Computed values

orthorhombic IrGe (Pnma, no. 62); DFT (r2SCAN); formation energy: -0.34 eV/atom [experimental value: formation enthalpy = -66.21 kJ/mol (direct synthesis calorimetry)]
X2 phase Y2SiO5; Boltzmann equation in r²SCAN; off-diagonal share of the lattice thermal conductivity at 300 K from r2SCAN Boltzmann transport: 12.74 %; r2SCAN Boltzmann-transport lattice thermal conductivity anisotropy (highest/lowest direction) at 300 K: 1.10; lattice thermal conductivity along the least conductive direction at 300 K (r2SCAN): 3.60 W m⁻¹ K⁻¹; mean phonon Γ/ω at 300 K (r2SCAN BTE): 1.77 %; lattice thermal conductivity (κxx + κyy + κzz)/3 at 300 K (r2SCAN, BTE): 3.74 W m⁻¹ K⁻¹ [experimental value: thermal conductivity = 4.4 W/(m K) (monoclinic C, single crystal)]